Simulation summary

When SnInRhCa in Cmc2_1, #36 (at 2 GPa) is calculated with r2SCAN+SOC, the volume is 22 Å³/atom.

We ran PBEsol on LuNiPd3In in R3m and found that its volume is 16 Å³/atom.

We ran MACE-MPA-0 (machine-learned potential) on RhBaSO6 in P312, #149 and found that its volume is 14 Å³/atom.

We ran PET-OMat-S (machine-learned potential) on Fe2NiAl3 in P4/mmm and found that its volume is 12 Å³/atom.

We ran r²SCAN on Ga2ZnCuSc4 in R-3m, #166 and found that its volume is 18 Å³/atom.

We ran PET-OMat-S (machine-learned potential) on PdCo4Fe3 in Pm, #6 ((001) in-plane biaxial strain of -1.5%) and found that its volume is 12 Å³/atom.

We ran PBEsol on Al2GeS in I-42d (at 4 GPa) and found that its volume is 21 Å³/atom.

When bismuth selenoiodide (BiSeI) in P2_1/m, #11 is calculated with r2SCAN+rVV10, the volume is 36 Å³/atom. As measured, BiSeI (Pnma) has a volume of 32.34 Å³/atom (293 K, diffraction).

We ran PBEsol on AlFeTi in I4mm, #107 and found that its volume is 13 Å³/atom.

When Zn4Ru2Y3 in C2/m, #12 is calculated with r²SCAN, the volume is 19 Å³/atom.

We ran r2SCAN+rVV10 on TaHf2Te6 in C2/m, #12 and found that its volume is 30 Å³/atom.

When C4H2N2S4 in P2_1/c, #14 (at 4.5 GPa) is calculated with rVV10, the volume is 12 Å³/atom.

We ran PBEsol on Pd3Ir3Fe in Cm, #8 (remark: not the ground state) and found that its volume is 14 Å³/atom.

When Cu2CdIn2Se5 in Cm (+0.8% biaxial strain in the (001) plane) is calculated with PBEsol, the volume is 25 Å³/atom.

We ran r2SCAN+D3(BJ)-ATM on C8H10Se4 in P2_1, #4 and found that its volume is 13 Å³/atom.

When Hf6CuTeSe in P-6 is calculated with r²SCAN, the volume is 20 Å³/atom.